formula & space group & case & method & remark & result & observed \\
\hline
InGa2AlO6 & R-3 & at 2.5 GPa & PBEsol & doubtful & phonon thermal conductivity along the c-axis at 300 K 7.030 W m-1 K-1 & - \\
tetragonal ordered TiSi$_{0.75}$Ge$_{0.25}$Se & I-42m & - & LDA & - & E$_{f}$ -0.96 eV per atom & - \\
trigonal vanadium ditelluride (VTe$_{2}$) & P-3m1 & +3.6% shear deformation between [1-100] and [0001] & rVV10 & - & magnetization M 0.39 μB/atom & - \\
rhombohedral indium monosulfide (InS) & R3m & ε$_{biax}$ = -1.2% in the (0001) plane & HSE06+D3(BJ) & - & theoretical minimum direct band gap 1.938 eV & unstrained InS (Pnnm): smallest direct gap 2.45 eV (single crystal, 290 K, electroreflectance) \\
tetragonal CaLaRu$_{2}$Sn$_{2}$ & P4mm & ε$_{biax}$ = +4.5% in the (001) plane, all other strains zero & HSE12s & - & theoretical bandgap energy 0.00 eV & - \\
rhombohedral ordered Mg$_{0.4}$Cd$_{0.4}$Zn$_{0.2}$Te & R3m & - & r²SCAN & - & elastic constant C$_{13}$ 26.42 GPa; elastic constant C$_{33}$ 69.60 GPa; elastic constant C$_{44}$ 12.86 GPa; VRH Poisson's ratio 0.334; longitudinal acoustic velocity (polycrystalline average) 3.520 km s⁻¹; S-wave velocity of the polycrystalline material 1.756 km s⁻¹ & - \\
tetragonal cadmium tin nitride (CdSnN$_{2}$) & I-42d & - & PET-MAD-S 1.6 (machine-learned potential) & - & atomic volume 15.6 Å³ per atom & - \\
orthorhombic LaYPd$_{2}$ & Amm2 & - & r²SCAN & - & lattice parameter a 4.640 Å; unit-cell edge length b 3.839 Å; lattice constant c 10.75 Å; crystal density 7.641 g cm⁻³; mean NN distance 2.972 Å & - \\